Simulation summary

LDA gives a freestanding sheet of InTe (indium monotelluride) (R3m) (2-layer-thick film) (remark: doubtful) an ionization energy of 5.02 eV. rev-vdW-DF2 gives the (001) surface of rock-salt ScN (Fm-3m) (9.0 Å film) an electron affinity of 3.75 eV. MACE-MPA-0+D3(BJ) (machine-learned potential) gives the (110) surface plane of FeNaCs2F6 (Fm-3m) (thickness t = 12.3 Å) a surface energy of 0.56 J/m2. SevenNet-l3i5 (machine-learned potential) gives SnRb2BrCl5 (I4mm) a volume of 32.4 Å³/atom. In experiments on Mo (Im-3m), the volume is 15.58 Å³/atom (diffraction). optB88-vdW gives bcc molybdenum a volume of 16.0 Å³/atom. PBEsol predicts that the (100) surface plane of Ni3Pd (Pmmn) (thickness t = 4.1 Å) has a mean distance to the nearest neighbour of 2.437 Å, a distance between the film's outermost nuclei of 2.312 Å and a shortest distance between two atoms of 2.396 Å. When Pt (fc cubic, Fm-3m) is measured, the density is 21.5 g/cm³ (293 K). PBE predicts that hexagonal close-packed platinum has a lattice constant a of 2.760 Å, a lattice constant c of 4.768 Å, a density of 20.59 g/cm³, a mean distance to the nearest neighbour of 2.760 Å and a shortest distance between two atoms of 2.760 Å. PBEsol+U predicts that the (10-10) surface plane of ZnHgSe2 (P6_3mc) (thickness t = 11.0 Å) (remark: doubtful: it includes the strain energy of another functional's geometry) has a surface energy of 0.29 J/m2.